rhombohedral AgLiBi₂O₆ in R3 was studied in DFT-PBEsol, where its volume equals 12.9 Å³ per atom. Within DFT-PBEsol, tetragonal SiPb in I4̄m2 is found to have a volume of 23.4 Å³ per atom. Within AM05, monoclinic silicon dioxide in C2/c (biaxially strained by +0.8% in the (010) plane) is found to have a volume of 16.1 Å³ per atom. When unstrained SiO2 (C2/c) is measured, the volume is 17.22 Å³/atom (diffraction). Within DFT-r2SCAN, orthorhombic ordered In₀.₅Ga₀.₅Se₀.₅Te₀.₅ in Ima2 (biaxially strained by +0.75% in the (001) plane) is found to have a volume of 28.9 Å³ per atom. Within revPBE, thortveitite-type In2Ge2O7 in C2/m (at 12 GPa) is found to have a volume of 12.7 Å³ per atom. In experiments on In2Ge2O7 (C2/m) at ambient pressure, the volume is 12.54 Å³/atom (diffraction). tetragonal ordered CoGe₀.₄Si₀.₆ in P4/mmm (at p = 2 GPa) was studied in PET-OMat-S (machine-learned potential), where its volume equals 11.4 Å³ per atom. Within DFT (LDA), cubic ordered Sn₀.₅Ge₀.₅ in F4̄3m is found to have a volume of 27.8 Å³ per atom. cubic cesium lead trichloride was studied in DFT (LDA), where its volume equals 33.4 Å³ per atom. In experiments on it, the volume is 35.22 Å³/atom (diffraction). Within DFT-PBE, hexagonal ordered Hg₀.₅Zn₀.₅S in P6₃mc (uniaxial [11̄00] strain of +1.5%) is found to have a volume of 23.5 Å³ per atom. Within DFT (LDA), tetragonal iridium dioxide in P4₂/mnm (uniaxial [001] strain of -1%) is found to have a volume of 10.2 Å³ per atom. Experiment gives unstrained IrO2 (P42/mnm) a volume of 10.68 Å³/atom (diffraction). MgSn2O5 in Cmcm (at 5 GPa) was studied in MACE-MPA-0 (machine-learned potential), where its volume equals 12.9 Å³ per atom. Within DFT-r2SCAN, In5GaN6 in P3m1 (-1% uniaxial strain along [11-20]) is found to have a volume of 14.9 Å³ per atom.